First-principles data

r2SCAN+rVV10 gives Ba$_{2}$Hg intermetallic [I4/mmm] a volume per atom of 44 A^3/atom. Measurements on Ba2Hg (I4/mmm) find a volume of 44.66 Å³/atom (diffraction).